Calculated properties

RbLaAl2As2 (Pm)
functional: PBE
calculated bandgap energy: 0.3 eV

orthorhombic CaMgAsCl (Pmm2, No. 25)
functional: MS2
volume per atom: 24 Å³ per atom

orthorhombic tridymite (silica) (C222$_1$, No. 20), uniaxially strained by +4.5% along [010]
functional: PBEsol
lattice parameter a: 4.979 Å
lattice constant b: 9.239 Å
unit-cell edge length c: 8.196 Å
ρ: 2.117 g/cm^3
average nearest-neighbor distance: 1.615 Å
min. Si–1NN distance: 1.609 Å
measured: SiO2 (C2221): a = 5.034, b = 8.755, c = 8.212 Å (diffraction, on the paper's own axes); unstrained SiO2 (α-tridymite, C2221): density 2.26 g/cm³

tetragonal LiReSbBi (I4/mmm, No. 139)
functional: MACE-MPA-0 (machine-learned potential)
volume per atom: 22 Å³ per atom